1. AlB2P2As (space group Cmc21), neutral P vacancy (next to 2 B), 72-atom cell: HSE06+SOC (remark: doubtful) calculated widest gap in the density of states around EF 0.747 eV, calculated gap between the highest occupied and lowest unoccupied levels 0.747 eV
2. Ta₂O₅ (space group Cmmm, orthorhombic): DFT-LDA calculated widest gap in the density of states around EF 2.045 eV, calculated gap between the highest occupied and lowest unoccupied levels 2.045 eV; vs lab value: Ta2O5 (phase not stated): band gap = 4.2 eV (300 K)
3. Mg₂CuGaSe₄ (space group I4̄2m, tetragonal), I(Se), 1 of 20 replaced: DD-r2SCANH calculated widest gap in the density of states around EF 1.441 eV, calculated gap between the highest occupied and lowest unoccupied levels 0.698 eV, total magnetic moment per cell 1 μ_B, maximum site-projected spin moment 0.264 μ_B
4. La₃YSc₂O₉ (space group Cm, monoclinic), neutral V(O) (site 6 of 9), 45 atoms per supercell: GGA-PBEsol calculated widest gap in the density of states around EF 2.587 eV, calculated gap between the highest occupied and lowest unoccupied levels 0.827 eV
5. InGa₃P₃Sb (space group Pm, monoclinic): r²SCAN calculated widest gap in the density of states around EF 0.227 eV, calculated gap between the highest occupied and lowest unoccupied levels 0.227 eV
6. MgCdTe2 (space group R3m): r²SCAN calculated widest gap in the density of states around EF 1.768 eV, calculated gap between the highest occupied and lowest unoccupied levels 1.768 eV
7. HMnNiO₃ (space group Cmc2₁, orthorhombic), Ag(Mn), 1 of 4 replaced: DD-RSH-CAM calculated widest gap in the density of states around EF 2.833 eV, calculated gap between the highest occupied and lowest unoccupied levels 2.833 eV, total magnetic moment per cell 4 μ_B, maximum site-projected spin moment 3.574 μ_B
8. BaRhSbO6 (space group P312): vdW-DF-cx calculated widest gap in the density of states around EF 1.606 eV, calculated gap between the highest occupied and lowest unoccupied levels 0.000 eV
9. Ca2SnO4 (space group Pbam): B3LYP calculated widest gap in the density of states around EF 4.819 eV, calculated gap between the highest occupied and lowest unoccupied levels 4.819 eV; vs lab value: band gap = 5.05 eV
10. CaGa₂O₄ (space group Fd3̄m, cubic): RS-DDH calculated widest gap in the density of states around EF 5.482 eV, calculated gap between the highest occupied and lowest unoccupied levels 5.482 eV
11. InAl₅Sb₆ (space group Cm, monoclinic), S(Sb) (site 6 of 6), 1 of 18 replaced: HSE calculated widest gap in the density of states around EF 0.934 eV, calculated gap between the highest occupied and lowest unoccupied levels 0.000 eV
12. kesterite Cu₂ZnSnSe₄ (space group I4̄, tetragonal): HISS calculated widest gap in the density of states around EF 1.189 eV, calculated gap between the highest occupied and lowest unoccupied levels 1.189 eV; vs lab value: band gap = 0.95 eV (tetragonal (kesterite or stannite), 300 K, spectroscopic ellipsometry)